compound, space group, system, method, result, experimental value
CdInLiMg, Pmn21, -, r²SCAN, magnetic moment per atom 0.0 μB/atom, -
Ge2NiSe4, P2/m, -, derived from perturbation theory for the dielectric response (r2SCAN), in-plane birefringence 0.251, -
MoSi2-type PdZr2, I4/mmm, -, r²SCAN, average volume per atom 20 Å^3/atom, volume = 19.87 Å³/atom (diffraction)
BaGa2Se6Si, P1, -, "r2SCAN, of the electrons alone", refr. index 2.460; birefringence 0.086, -
silver metaphosphate, P212121, -, r²SCAN, ΔH_f -1.7 eV per atom, -
AlLa2, P63/mmc, -, r²SCAN, magnetic moment per atom 0.0 μB/atom, -
AlCuNi2, Fm-3m, -, r²SCAN, crystallographic density D_x 7.67 g/cm3; decomposition energy (negative if stable) 24 meV/atom; atomisation energy per atom 4.56 eV per atom; DOS(E_F) 0.52 per eV per atom, -
Rb3(N3)Br2, C2/m, -, r²SCAN, magnetic moment per atom 0.0 μB/atom, -
BiLi, P4/mmm, -, r²SCAN, "smallest eigenvalue of the plasma frequency tensor 5.59 eV; flat-surface solar absorptance 17 %; quasi-static Q_LSPR (−ε_1/ε_2) at 250 nm 0.21; R at 250 nm 39 %; T_vis (daylight, 10 nm thick film) 62 %; 250 nm reflectivity contrast between light polarizations 18 points", -
AsNa7Pd4, P4/mmm, -, r²SCAN, average volume per atom 28 Å^3/atom, -
Y3Si, Pnma, -, "a learned potential, at 300 K with vibrations, on a structure that the potential relaxed and DFT didn't", MLIP atomic volume at room temperature with phonon contributions 27.69 Å^3/atom, -
AcAl2Si2, I4/mmm, "wavelength: 555, thickness: 10", "PBEsol, from the optical spectrum", plasma frequency of the conduction electrons 5.80 eV, -
SrCa(TeO3)2, P21/m, -, r²SCAN, ΔH_f -2.1 eV per atom, -
NaO2Sc, I41/amd, -, "r2SCAN, averaged at 300 K", average effective mass of holes 2.54 m0, -
In2NSr4, I41/amd, -, r2SCAN+rVV10, crystallographic density D_x 4.76 g/cm3; decomposition energy (negative if stable) -27 meV/atom; atomisation energy per atom 3.22 eV per atom; DOS(E_F) 0.43 per eV per atom, "density = 4.69 g/cm³ (tetragonal, calculated from X-ray cell)"
Li5O5Ta, C2/m, -, r²SCAN, average volume per atom 10 Å^3/atom, -